W2PtNi (Pmmm), +1% biaxial strain in the (001) plane
functional: PBE
volume per atom: 15 A^3/atom

CuAu-I ordered GaInAs2 (P-4m2, tetragonal)
functional: PET-MAD-S 1.6 (machine-learned potential)
volume per atom: 26 A^3/atom

NbTa2N3 (Imm2, orthorhombic), +2.4% (001) biaxial strain
functional: PBEsol
volume per atom: 12 A^3/atom

zinc-blende CdS (F-43m, cubic)
functional: BLYP
volume per atom: 28 A^3/atom
measured: volume = 24.81 Å³/atom (diffraction)

GaLuPAs (Pmm2, orthorhombic)
functional: PBE+D3(BJ)
volume per atom: 26 A^3/atom

WMg6TeO12 (R-3, rhombohedral)
functional: PBEsol
volume per atom: 11 A^3/atom

AlInPAs (R3m, rhombohedral)
functional: PBEsol+D3
volume per atom: 24 A^3/atom

HfSiO4 (P-4m2, tetragonal), under 5 GPa pressure
functional: PBEsol
volume per atom: 10 A^3/atom
measured: HfSiO4 (I41/amd) at ambient pressure: volume = 10.73 Å³/atom (diffraction)

RbCsClI (R3m, rhombohedral)
functional: PET-OMAD-S (machine-learned potential)
volume per atom: 44 A^3/atom

VNaS2 (C2/m, monoclinic), +3% (001) biaxial strain
functional: MACE-MPA-0 (machine-learned potential)
volume per atom: 19 A^3/atom
measured: unstrained VNaS2 (R3m): volume = 16.98 Å³/atom (diffraction)

GaInPAs (P3m1, trigonal)
functional: RPBE
volume per atom: 26 A^3/atom

NiPt6B3 (Cm, monoclinic)
functional: PBE
volume per atom: 13 A^3/atom